First-principles data

crystal, space group, system, method, remark, result, measured
zinc-blende MnN, -, -2% equibiaxial strain in (110), PBEsol, -, average Fermi velocity 1.416 10⁵ m/s; E_strain 4.125 meV atom⁻¹; mean in-plane stress σ_∥ (positive = tensile) -4.054 GPa, -
Sn5Cd3O8, Cm, +2.4% equibiaxial strain in (001), rVV10, -, length of lattice vector a 24.08 Å; cell length b 4.102 Å; cell parameter along the c axis 6.034 Å; density 5.960 g cm⁻³; average distance from each atom to its closest neighbor 2.155 Å; shortest Cd nearest-neighbour distance 2.258 Å, -
NbWS2Se2, -, "sheet, +0.8% biaxial strain in its plane", revPBE, -, DOS within ~0.2 eV of E_F 0.489 states/eV per atom, -
NiO2, -, "nanosheet, biaxial strain ε_∥ = +3%", WC, -, lowest zone-centre optic mode frequency (negative when imaginary) 469.6 cm^-1, -
ZrSeTe, -, sheet, LDA, -, E_vac − E_F 5.14 eV, -
In2BP3, P3m1, -, PBEsol, -, density 4.481 g cm⁻³; average distance from each atom to its closest neighbor 2.259 Å; length of lattice vector a 3.841 Å; cell parameter along the c axis 19.34 Å; B-site bond length averaged over the 4 nearest neighbours 2.202 Å, -
GaBAsSb, Pmm2, -, PET-OMat-S (machine-learned potential), -, lowest zone-centre optic mode frequency (negative when imaginary) 87.20 cm^-1, -
InAl5N6, Cm, -, WC, -, average volume per atom 11.3 Å3/atom, -
W2Ta2S3Se5, P3m1, -, r²SCAN+rVV10, doubtful: it includes the strain energy of another functional's geometry, formation enthalpy -0.87 eV/atom, -
ZnSnBi2, R3m, -, PBE, -, density 6.974 g cm⁻³; average distance from each atom to its closest neighbor 2.830 Å; length of lattice vector a 4.684 Å; cell parameter along the c axis 22.63 Å; Zn-site bond length averaged over the 4 nearest neighbours 2.774 Å, -
K5PS4Cl2, Amm2, cell parameters taken from Ag5PS4Cl2, PBE0@PBE, -, calculated band-gap energy 4.00 eV, -
Cu3Au-type La3In, -, -, PBE, -, length of lattice vector a 5.077 Å; density 6.743 g cm⁻³; average distance from each atom to its closest neighbor 3.590 Å, a = 5.07 Å (L1_2)
CsNaPb2Br6, P4/mmm, at p = 2 GPa, PBE, -, calculated lowest direct bandgap 1.453 eV, -
GaAlP2, P3m1, -1% uniaxial strain along [11-20], PBEsol, -, E_strain 0.844 meV atom⁻¹; uniaxial stress (tension positive) -1.336 GPa, -
SOD-MgO, -, -3% equibiaxial strain in (001), PBE0, -, calculated band-gap energy 5.06 eV, unstrained MgO (Fm-3m): band gap 7.7 eV (approximate)
MnFeAs2O6, Cm, -, PBE, -, net spin moment 0.85 μB per atom, -
ordered In0.5Ga0.5N, P3m1, -, GW (G0W0 from PBE), -, calculated lowest direct bandgap 0.955 eV, "In0.5Ga0.5N (alloy, wurtzite, P63mc): band gap 1.75 eV (film, 295 K, optical absorption)"
SiGe, Pmma, +3.6% uniaxial strain along [001], PBEsol, -, average volume per atom 21.8 Å3/atom, -
RuCu, P4/mmm, -, PBEsol, -, DOS within ~0.2 eV of E_F 1.383 states/eV per atom; average Fermi velocity 3.747 10⁵ m/s, -
Sb2S3, -, nanosheet, PBEsol, -, reciprocal of the direction-averaged inverse hole effective mass 2.026 m0, -
HfCo6Ge3Si3, P-6m2, +0.75% uniaxial strain along [11-20], PBEsol, -, DOS within ~0.4 eV of E_F 0.676 states/eV per atom; E_strain 0.605 meV atom⁻¹; uniaxial stress (tension positive) 2.256 GPa, -
Mg3Zn3Ga4N8, C2, -, PBEsol, -, reciprocal of the direction-averaged inverse hole effective mass 0.403 m0, -
Bi5SbS6, P3m1, -, PBE+D3(BJ), -, average volume per atom 26.3 Å3/atom, -
Au6In4SnBi, C2/m, -2.4% biaxial strain in the (010) plane, PBE, -, DOS within ~0.4 eV of E_F 0.404 states/eV per atom; mean in-plane stress σ_∥ (positive = tensile) -1.743 GPa, -
Ta2NbN3, P-62m, at p = 8 GPa, r2SCAN, -, electronic DOS g(E_F) 0.100 states/eV per atom, -
SrO2, I4/mmm, -, PBE, without LO-TO splitting, highest optical phonon frequency at Γ 891 cm^-1, "highest zone-centre phonon 865 cm⁻¹ (powder, Raman)"
CuPt-ordered In0.5Al0.5P, -, -, PBE, -, length of lattice vector a 4.049 Å; cell parameter along the c axis 19.88 Å; density 3.596 g cm⁻³; average distance from each atom to its closest neighbor 2.428 Å; shortest In nearest-neighbour distance 2.527 Å; maximum distance from In to its first-shell neighbors 2.581 Å, -
ReAg, Pm-3m, -, r²SCAN+rVV10, -, formation enthalpy 1.28 eV/atom, -
Li2NaGa2, I4/mmm, -, RPBE, -, formation enthalpy -0.06 eV/atom, -
AgCuCl2, P3m1, cell parameters taken from AgCuBr2, LDA, -, arithmetic mean of the Voigt and Reuss shear moduli 9.16 GPa; isotropic Young's modulus in the Voigt–Reuss–Hill (VRH) scheme 24.35 GPa; elastic stiffness coefficient c11 31.37 GPa; elastic stiffness coefficient c12 16.14 GPa; elastic stiffness coefficient c13 17.77 GPa, -
BaAg2S2, P-3m1, -, PBE, -, density 5.639 g cm⁻³; average distance from each atom to its closest neighbor 2.777 Å; length of lattice vector a 4.417 Å; cell parameter along the c axis 7.272 Å; S-site bond length averaged over the 7 nearest neighbours 2.890 Å, "a = 4.386, c = 7.194 Å (diffraction)"
InGaNSb, P3m1, -, LDA, -, DOS within ~0.2 eV of E_F 0.217 states/eV per atom, -